Computed values

compound; space group; theory; remark; result; observed
In₂Se₃; Cc; r2SCAN+rVV10; -; incompressibility 28 GPa; In2Se3 (beta' (monoclinic, layered), C2/m): bulk modulus 41.7 GPa (powder, synchrotron XRD in diamond anvil cell)
Ag₃Te₂S; Cmcm; r2SCAN+rVV10; -; "reflectance (λ = 450 nm) 23 %; reflectance (λ = 550 nm) 28 %; reflectance (λ = 633 nm) 24 %; reflectance (λ = 650 nm) 24 %"; -
Sc₃Mn₂RhSi₃; Amm2; r²SCAN; -; "⟨V_Bader⟩(Sc) 11.0 Å³; ⟨V_Bader⟩(Mn) 14.6 Å³; ⟨V_Bader⟩(Rh) 20.5 Å³; ⟨V_Bader⟩(Si) 21.4 Å³"; -
WRh₃Zn₂; P4/mmm; r²SCAN; metallic, and in good metals electrons carry most of the heat; "K/μ 2.24; longitudinal elastic wave velocity (vl) 5.37 km s⁻¹; transverse sound velocity 2.84 km s⁻¹; mean acoustic wave velocity 3.18 km s⁻¹; characteristic Debye temperature Θ 395 K; amorphous limit of the lattice thermal conductivity 1.1 W/m-K"; -
Pd₄Ag₂Au₃; C2/m; r²SCAN; -; "principal EFG component Vzz at the Ag site -1.35 ×10²¹ V/m²; η of the EFG at Ag 0.36"; -
RbAgNpBr₆; P3̄1c; HSE06; -; calculated minimum direct band gap 2.37 eV; -
Tb2HfS5; Pnma; r²SCAN; -; "electron effective mass along b 0.48 m_0; c-axis electron effective mass 0.81 m_0; a-axis electron effective mass 0.99 m_0"; -
Ni₉InSn₂; P4/mmm; r²SCAN; -; incompressibility 181 GPa; -
KTP-type KVO(PO₄); -; r2SCAN+U shifted to the HSE06 gap; -; "refractive index na at 589 nm 1.82; refractive index nb at 589 nm 1.81; nc(589 nm) 1.91"; -
Mg₃Au₄Ga₂; C2/m; r²SCAN; -; calculated band gap with SOC 0.00 eV; -
KC6OF5·2H2O; C2/c; r2SCAN+rVV10; -; "C11 33.8 GPa; C12 21.6 GPa; C13 15.4 GPa; C22 35.8 GPa; C23 17.0 GPa; C33 31.3 GPa"; -
C₆H₆CoN₈O₄; C2/c; r2SCAN+rVV10; -; saturation magnetization 0.15 T; -
LaAgSbO; P4/nmm; r²SCAN; -; DOS(EF) 0.26 per eV per atom; -
RbNaIn₂Br₆; R3; r2SCAN+rVV10 shifted to the HSE06 gap; -; "calculated absorption onset energy minus bandgap 0.28 eV; energy at which direct absorption first reaches 10 per micrometre 2.39 eV; direct optical absorption coefficient α at λ = 589 nm 0.00 per μm; limiting efficiency of a 0.5-micrometre-thick solar cell based on the direct absorption spectrum 12.6 %"; -
RuBr₃; Pmmn; r2SCAN+rVV10; -; "energy above the convex hull 0.0 meV atom⁻¹; cohesive energy (E_coh) 3.19 eV/atom; D_calc 5.35 g/cm3"; density 5.34 g/cm³ (single crystal, X-ray density)
Na₃ErY₂S₆; C2/m; r²SCAN; -; "Er–S nearest-neighbor distance 2.72 Å; Y–S nearest-neighbor distance 2.75 Å; Na–S nearest-neighbor distance 2.90 Å"; -